Calculated properties

PBEsol predicts that sodalite-type Ca₄Al₆O₁₃ (remark: without LO-TO splitting) has a top zone-centre optical mode of 840 cm^-1.
DSH gives ZrHf₂SSe₅ (P3m1) (at p = 0.5 GPa) a theoretical lowest direct bandgap of 1.821 eV.
In the lab, La2O2Se (P-3m1) shows a volume of 20.44 Å³/atom (diffraction). LDA predicts that La₂O₂Se (P3̄m1) has a volume per atom of 19.7 A^3/atom.
r2SCAN+D3(BJ) gives Te₄AsP₃Se₂ (Cm) a frequency of the lowest Γ-point optical mode (negative values denote imaginary frequencies) of 42.63 cm^-1.
PBEsol gives K₃SbS₂Se₂ (Fmm2) a transverse elastic wave velocity in the polycrystal of 1.282 km/s and a Debye temperature derived from elastic moduli of 137.2 K.
r2SCAN+SOC predicts that Tl4H3F (I4/mmm) has a formation energy per atom of -0.04 eV/atom.
PBEsol predicts that BaIrGe (P4/nmm) (-3% biaxial strain in the (001) plane) has an out-of-plane strain ε⊥ for the (001) orientation of 5.146 %.
Experiment gives Te3SeO8 (P-1) at ambient pressure a volume of 14.64 Å³/atom (diffraction). PBEsol predicts that Te₃SeO₈ (C2) (at p = 8 GPa) has a volume per atom of 12.6 A^3/atom.
Measurements on unstrained RhSn2 (I4/mcm) find a volume of 19.25 Å³/atom (diffraction). N12 predicts that RhSn₂ (Fm3̄m) (+2% equibiaxial strain in (001)) has a volume per atom of 21.5 A^3/atom.
PBEsol gives Cs₂ZnTiTe₄ (I4̄2m) a volume per atom of 35.3 A^3/atom.
r2SCAN predicts that Au₂SiBi₂ (P2₁/m) has a theoretical bandgap of 0.00 eV.
HSE06 gives CaAlGa₃O₇ (P1) (uniaxially strained by -1% along [010]) (remark: without LO-TO splitting) a top zone-centre optical mode of 880 cm^-1.
rSCAN gives CaPdAu₄ (F4̄3m) an electronic DOS in a window of about ±0.2 eV centered on the Fermi energy of 0.207 states/eV per atom.
HISS gives FeCuB₂ (Imm2) a theoretical bandgap of 0.00 eV.
As measured, InSb (F-43m) has a volume of 33.85 Å³/atom (diffraction). r2SCAN gives InSb (P2₁/m) (remark: doubtful) a volume per atom of 28.0 A^3/atom.
r2SCAN+rVV10 predicts that B2NAs (P-4m2) (+0.8% uniaxial strain along [001]) has a strain energy of 0.755 meV per atom and a uniaxial normal stress (compression negative) of 3.380 GPa.
PBEsol predicts that InAl₂P₂Sb (Imm2) has a theoretical lowest direct bandgap of 0.247 eV.
r2SCAN gives Ba₂Ga₃Si (P6/mmm) (-3% equibiaxial strain in (112̄0)) an electronic DOS in a window of about ±0.4 eV centered on the Fermi energy of 0.438 states/eV per atom, a strain energy of 18.02 meV per atom and an average of the two in-plane principal stresses (tension taken as positive) of -3.614 GPa.
TASK gives CaMoSe4 (I41/a) a theoretical lowest direct bandgap of 0.637 eV.
HSE12s predicts that LaNiRuSn₂ (I4̄m2) has a C33 of 155.4 GPa, a C44 of 56.65 GPa, a νH of 0.288, an isotropic aggregate VP of 4.577 km/s, a transverse elastic wave velocity in the polycrystal of 2.499 km/s and a Debye temperature derived from elastic moduli of 299.4 K.
r2SCAN gives MgZnCdHgSe₄ (I4̄) a volume per atom of 26.7 A^3/atom.
r2SCAN+rVV10 predicts that SrPbMg₂O₂S₂ (P3m1) has a frequency of the lowest Γ-point optical mode (negative values denote imaginary frequencies) of 45.76 cm^-1.
rVV10 predicts that CuAg₇S₄ (Cm) (remark: doubtful: the cell and its end members may not have kept one structure) has an energy of mixing ΔE_mix (reference states: Cu₂S and Ag₂S, both in space group C2/m) of -14.48 meV per atom.
N12 predicts that In3BN3P (P3m1) has a frequency of the lowest Γ-point optical mode (negative values denote imaginary frequencies) of 59.11 cm^-1.